Computed values

[HSEsol] SrBi2O6 [P-31m]: volume = 15.5 Å³/atom; vs expt.: volume 15.77 Å³/atom (diffraction)
[HSEsol] Mg8Sn8Sb15As [C2]: net moment = 0.00 μB/atom
[r²SCAN] Cu5Au7 [C2/m]: net moment = 0.00 μB/atom
[r²SCAN] Cs3Ag3Bi2 [R-3m]: volume = 39.1 Å³/atom
[r²SCAN] YTh2 [P-6m2]: volume = 32.3 Å³/atom
[r²SCAN] Hf3SnO8 [P2]: net moment = 0.00 μB/atom
[r²SCAN] PrTi6As7O24 [P1]: density = 4.58 g/cm³, energy above competing phases = 85 meV/atom
[the study of a defect (r²SCAN, against HSE06's band edges)] Cu3In2GaSe6 [C2], Pd dopant on a Cu site (PdCu): defect's formation energy in mid-gap, under the growth that favours it = 1.02 eV
[r²SCAN+rVV10, without spin-orbit coupling, averaged at 300 K, over all directions] TlCr3S5 [C2/m]: mean hole mass = 1.18 mₑ
[r²SCAN+rVV10] Cu2ZnGeTe4 [I-42m], neutral Te vacancy: change of the net moment by a vacancy = 0.00 μB
[RPBE] PdAu2Se(001) slab [Cmcm]: surface energy = 0.03 J/m2
[DD-r²SCANH with spin-orbit coupling] Ca2VO4Br [Pbcm]: calculated band gap = 5.35 eV
[r²SCAN] Bi8Al7Cr(BO3)16 [P1] (remark: the magnetic order is undecided): net moment = 0.04 μB/atom
[r²SCAN] NdTh2N3 [Fddd]: shear modulus = 92 GPa, Young's modulus = 234 GPa
[r²SCAN+rVV10] KSbSe2 [P-1]: volume = 30.2 Å³/atom; vs expt.: volume 30.48 Å³/atom (diffraction)
[the study of adsorption in HSE06 (starting from r²SCAN's structures)] TaWB2(001) slab [Amm2]: adsorption energy of O by HSE06 = -0.68 eV